{"compound": "PtIrMn2", "space_group": "P4/mmm", "method": "r²SCAN", "remark": "the crystal is unstable", "reaction energy ΔE_rxn for loss of manganese as a solid [eV per Mn atom]": 0.68}
{"compound": "Lu2RuO5", "space_group": "P21/c", "method": "HSE", "maximum local moment m_max [Bohr magnetons]": 1.21, "saturation magnetisation μ_0M_s [T]": 0.00, "E(lowest non-FM order) − E(FM) [meV per magnetic atom]": -5}
{"compound": "Ir2SiO6", "space_group": "P21", "method": "r²SCAN", "density ρ [g/cm^3]": 8.67, "energy relative to the most stable decomposition products [meV/atom]": 86, "cohesive energy [eV/atom]": 5.55, "density of states at the Fermi level [per eV per atom]": 0.29}
{"compound": "Ti2CuSbO6", "space_group": "P31m", "method": "r²SCAN+rVV10", "net magnetic moment μ [Bohr magnetons per atom]": 0.0}
{"compound": "AlFe5B2(001)", "space_group": "I4/mcm", "method": "r²SCAN", "γ_surf [J m-2]": 2.1}
{"compound": "CoSrN", "space_group": "Cmcm", "method": "r²SCAN", "modulus of elasticity in shear [GPa]": 32, "E-modulus [GPa]": 82}
{"compound": "LaB6", "space_group": "Pm-3m", "method": "r²SCAN", "mean atomic volume [Å^3/atom]": 10, "experimental value": "volume = 10.26 Å³/atom (diffraction)"}
{"compound": "ScTh3P2O3N", "space_group": "P21/m", "method": "r²SCAN", "modulus of elasticity in shear [GPa]": 78, "E-modulus [GPa]": 197}
{"compound": "GaZrO4", "space_group": "C2/m", "method": "r²SCAN+rVV10", "density ρ [g/cm^3]": 5.05, "energy relative to the most stable decomposition products [meV/atom]": 92, "cohesive energy [eV/atom]": 6.11}
{"compound": "MgGeBi2", "space_group": "P-3m1", "method": "r²SCAN+rVV10", "density ρ [g/cm^3]": 7.42, "energy relative to the most stable decomposition products [meV/atom]": 56, "cohesive energy [eV/atom]": 2.82, "density of states at the Fermi level [per eV per atom]": 0.15}
{"compound": "LiMnSe2", "space_group": "Pnnm", "method": "r²SCAN", "bulk elastic modulus [GPa]": 44}
{"compound": "SnHg2Se2", "space_group": "R-3m", "method": "r²SCAN+rVV10", "lowest plasma frequency ωp along any direction [eV]": 4.56, "free-carrier plasma frequency along the direction where it is highest [eV]": 5.05, "intraband plasma frequency for a-axis polarisation [eV]": 5.05, "ωp,b [eV]": 5.05, "c-axis plasma energy ħω_p [eV]": 4.56, "rms Fermi velocity [10⁵ m/s]": 7.48}